Simulation summary

Within DFT-r2SCAN, Na3CaPt6B2 [P6/mmm] is found to have a bulk modulus of 92 GPa.
Within r²SCAN+rVV10, Zn₂GeTe₄ [P-3m1] is found to have a bulk modulus of 28 GPa.
YNi₂Cu₃ [Imm2] was studied in DFT-PBEsol, where its bulk modulus equals 145 GPa.
Within r²SCAN+rVV10, LiTlZn₂O₄ [Pmn2₁] is found to have a bulk modulus of 101 GPa.
TiTaC [P-1] was studied in DFT-r2SCAN, where its bulk modulus equals 205 GPa.
ZnSnF6 [R-3] was studied in r²SCAN+rVV10, where its bulk modulus equals 37 GPa.
3R-copper aluminum oxide was studied in r²SCAN+rVV10, where its bulk modulus equals 192 GPa. Experimentally, it has a bulk modulus of 200 GPa (high-pressure X-ray diffraction).
BaGa₄O₇ [P312] was studied in DFT-r2SCAN, where its bulk modulus equals 148 GPa.
Within r²SCAN+rVV10, NaLiLa₇Co₄Zn₄B₄ [I4mm] is found to have a bulk modulus of 45 GPa.
Within DFT-r2SCAN, SrLaNiO₄ [Cmcm] is found to have a bulk modulus of 153 GPa.
Ga38AsN37 [P3] was studied in DFT-r2SCAN, where its bulk modulus equals 190 GPa.
Within DFT-r2SCAN, Ti9Si12Se2S [I-4m2] is found to have a bulk modulus of 122 GPa.
Ti₂ReCoNiGa [P3m1] was studied in DFT-r2SCAN, where its bulk modulus equals 193 GPa.
Within r²SCAN+rVV10, LiCuCdSiSe₄ [P2₁/c] is found to have a bulk modulus of 43 GPa.
La₂PbBi [Cmcm] was studied in r²SCAN+rVV10, where its bulk modulus equals 54 GPa.
Within DFT-PBEsol, ScTi₃Sn₇SbO₁₆ [C2/m] is found to have a bulk modulus of 62 GPa.
Nd₂AlN₃ [C2/c] was studied in DFT-r2SCAN, where its bulk modulus equals 145 GPa.
ScVRu₂ [P4/mmm] was studied in DFT-r2SCAN, where its bulk modulus equals 202 GPa.
Within DFT-r2SCAN, Ba₅Ru₉O₂₈ [P1] is found to have a bulk modulus of 89 GPa.
Co₃Ni₄Ga₅ [P-3m1] was studied in DFT-r2SCAN, where its bulk modulus equals 176 GPa.
Within DFT-r2SCAN, PtGe₂O₆ [Pbcn] is found to have a bulk modulus of 253 GPa.
Within DFT-PBEsol, eta-MgZn2 [P63/mmc] is found to have a bulk modulus of 74 GPa. In the lab, MgZn2 (P63/mmc) shows a bulk modulus of 60.2 GPa (single crystal, Hill average of measured single-crystal elastic constants).
Cd₈Zn₂₄OTe₃₁ [R3m] was studied in DFT-r2SCAN, where its bulk modulus equals 48 GPa.
Within r²SCAN+U, Cr8PaTiSn7As7O48 [P1] is found to have a bulk modulus of 219 GPa.
LaIn₃Te₆ [P4/ncc] was studied in r²SCAN+rVV10, where its bulk modulus equals 25 GPa.
Within r²SCAN+rVV10, Ac3P2S [Immm] is found to have a bulk modulus of 75 GPa.
Within DFT-r2SCAN, Hf₂CN [P6₃/mmc] is found to have a bulk modulus of 252 GPa.
HfPt₅Al [P4/mmm] was studied in DFT-r2SCAN, where its bulk modulus equals 216 GPa.
Within DFT (LDA), Nb₂N₃ [Pnma] is found to have a bulk modulus of 350 GPa. Measurements on Nb2N3 (Pnma) find a bulk modulus of 300 GPa (compression in a diamond anvil cell).
Sc₂ZrSi₂ [P4/mbm] was studied in DFT-r2SCAN, where its bulk modulus equals 104 GPa.
Th₂TiN₃ [Immm] was studied in DFT-r2SCAN, where its bulk modulus equals 198 GPa.
NaAlZr₂N₄ [Cmcm] was studied in r²SCAN+rVV10, where its bulk modulus equals 153 GPa.